## Tl2SeO4 (Pnma)
DFT-r2SCAN results
remark: without LO-TO splitting
highest optical phonon frequency at Γ: 860 cm-1

## Sr(OH)Cl (P63mc)
DFT-r2SCAN results
remark: without LO-TO splitting
highest optical phonon frequency at Γ: 3768 cm-1

## C1 Fe3 Zn1 (R-3m, #166)
DFT-r2SCAN results
remark: without LO-TO splitting
highest optical phonon frequency at Γ: 743 cm-1

## Ba1 Ca1 O6 Zr2 (Imm2, #44)
DFT-r2SCAN results
remark: has imaginary modes; without LO-TO splitting
highest optical phonon frequency at Γ: 783 cm-1

## Co3 Fe2 Mn1 (P4/mmm, #123)
DFT-r2SCAN results
remark: without LO-TO splitting
highest optical phonon frequency at Γ: 325 cm-1

## Cr5 O14 Sr5 (R-3m, #166)
r²SCAN+U results
remark: has imaginary modes; without LO-TO splitting
highest optical phonon frequency at Γ: 861 cm-1

## B1 Ba1 Bi1 Se4 (C2/m, #12)
r²SCAN+rVV10 results
remark: has imaginary modes; without LO-TO splitting
highest optical phonon frequency at Γ: 799 cm-1

## K2C2O4 (Pbam)
DFT-r2SCAN results
remark: without LO-TO splitting
highest optical phonon frequency at Γ: 1664 cm-1

## Ca1 Ge2 Nb1 O7 (C2, #5)
DFT-r2SCAN results
remark: without LO-TO splitting
highest optical phonon frequency at Γ: 874 cm-1

## In7 Pt3 (Im-3m, #229)
DFT-r2SCAN results
remark: without LO-TO splitting
highest optical phonon frequency at Γ: 185 cm-1

## Fe-1212 (Sr2YCu2FeO7) (Ima2, #46)
r²SCAN+U results
remark: without LO-TO splitting
highest optical phonon frequency at Γ: 658 cm-1

## nickel monosilicide (Pmmn, #59)
DFT-r2SCAN results
remark: without LO-TO splitting
highest optical phonon frequency at Γ: 420 cm-1
expt.: NiSi (Pnma): highest zone-centre phonon 398 cm⁻¹ (film, Raman scattering at room temperature)